Simulation summary

crystal, symmetry, case, theory, remark, result, experiment
cubic InCu₄Ca, F4̄3m, +1.5% axial strain along [001] at fixed cross-section, DFT-r2SCAN, without LO-TO splitting, highest Γ-point phonon frequency 240 1/cm, -
monoclinic Na₂CaSiSTe₃, Cm, -, DFT-PBEsol, -, frequency of the lowest Γ-point optical mode (negative values denote imaginary frequencies) 52.37 1/cm, -
orthorhombic Y₄PSb₃, Cmmm, constrained to the Sc₄PSb₃ lattice, DFT-HSE06, -, computed Eg 0.00 eV, -
tetragonal GaNi₂Co, P4/mmm, -, DFT-r2SCAN, -, DOS within ~0.4 eV of EF 0.614 states/eV per atom; spin polarization near the Fermi level -54.39 %; highest spin moment of any atom 1.787 Bohr magnetons, -
tetragonal GaCuCl₄, I4̄, -, DFT-HSE06, -, calculated density 2.686 g/cm^3; average nearest-neighbor distance ⟨dNN⟩ 2.221 Å; average distance from the Cu site to its 4 nearest neighbors 2.356 Å, -
tetragonal CuSrGe₂Si, I4mm, -, DFT-PBEsol, -, bulk modulus K 79 GPa, -
tetragonal PbRhY, P4/nmm, -, SCAN+rVV10, -, DOS within ~0.4 eV of EF 0.626 states/eV per atom, -
orthorhombic PdK₂Se₂, Cmc2₁, -, DFT-PBEsol, without LO-TO splitting, highest Γ-point phonon frequency 238 1/cm, -
tetragonal NbGe₂, I4/mmm, -, DFT (LDA), -, DOS within ~0.2 eV of EF 0.305 states/eV per atom; avg. Fermi velocity vF 6.952 10⁵ m/s; G_Hill 129.0 GPa; Hill-averaged Young's modulus 306.7 GPa; single-crystal elastic constant C11 261.0 GPa; single-crystal elastic constant C12 131.6 GPa, -
orthorhombic Sn₃Rh₃Zr₃Li₂Na, Imm2, pressurized to 6 GPa, PET-MAD-S 1.6+D3(BJ) (machine-learned potential), -, frequency of the lowest Γ-point optical mode (negative values denote imaginary frequencies) 85.02 1/cm, -
rhombohedral BiTlNa₂Br₆, R3, -, DFT-r2SCAN, -, direction-averaged optical dielectric constant 3.743; static refractive index n(0) averaged over directions 1.935; optical birefringence (extraordinary minus ordinary) 0.003, -
tetragonal CuCo₄Sc₅, P4/mmm, -, DFT-PBEsol, -, single-crystal elastic constant C33 193.6 GPa; single-crystal elastic constant C44 54.89 GPa; ν_VRH 0.305; longitudinal wave speed cL in a polycrystal 5.783 km s⁻¹; transverse sound velocity vt of the polycrystalline aggregate 3.060 km s⁻¹; elastic Debye temperature θD 413.8 K, -
trigonal ScInNa₂S₄, P3̄m1, -, vdW-DF-cx, -, computed Eg 1.74 eV, -
zinc-blende SiGe, F4̄3m, shear strain of +3.6% between the [001] and [110] directions, DFT-r2SCAN, without LO-TO splitting, highest Γ-point phonon frequency 422 1/cm, "Si0.5Ge0.5 (diamond-type random alloy, Fd-3m): highest zone-centre phonon 490 cm⁻¹ (film, 300 K, Raman scattering)"
tetragonal Al₅NbTaTi, P4/mmm, -, PET-OMat-S (machine-learned potential), -, G_Hill 62.30 GPa; Hill-averaged Young's modulus 160.1 GPa; single-crystal elastic constant C11 169.9 GPa; single-crystal elastic constant C12 114.6 GPa; single-crystal elastic constant C13 92.47 GPa; single-crystal elastic constant C33 177.1 GPa, -
W2SnP, P4mm, -, DFT-r2SCAN, -, formation energy from the elements 0.10 eV/atom, -
tetragonal Pd₂PtMg, P4/mmm, (001)-plane biaxial strain: -2%, optPBE-vdW, doubtful, total energy per atom referenced to zero strain 4.794 meV atom⁻¹, -
hexagonal InPtSc, P6̄2m, -, DFT-HSE06, -, formation energy from the elements -1.09 eV/atom, -
Ni2AuAg, Fm-3m, on the lattice of Ni2AuSn, LDA (VWN), -, DOS within ~0.2 eV of EF 1.597 states/eV per atom; avg. Fermi velocity vF 1.678 10⁵ m/s; spin polarization near the Fermi level -45.87 %; highest spin moment of any atom 0.215 Bohr magnetons, -
tetragonal Al₃GaCu₄, P4/mmm, -, DFT-r2SCAN, -, DOS within ~0.2 eV of EF 0.251 states/eV per atom, -
FePt2Cd, P4/mmm, -, DFT-r2SCAN, -, computed Eg 0.00 eV, -
triclinic ZnCs₃F₆, P1̄, -, vdW-DF3-opt1, -, cell volume per atom 19.9 Å3/atom, -
tetragonal Hf₃ZrN₄, I4/mmm, -, DFT-r2SCAN, -, calculated density 12.11 g/cm^3; average nearest-neighbor distance ⟨dNN⟩ 2.256 Å; length of lattice vector a 4.542 Å; length of lattice vector c 9.077 Å; average distance from the Hf site to its 6 nearest neighbors 2.267 Å, -
monoclinic SrH₂PbO₂BrCl, Cm, -, evGW0@r²SCAN, -, "computed direct gap Eg,dir 5.375 eV", -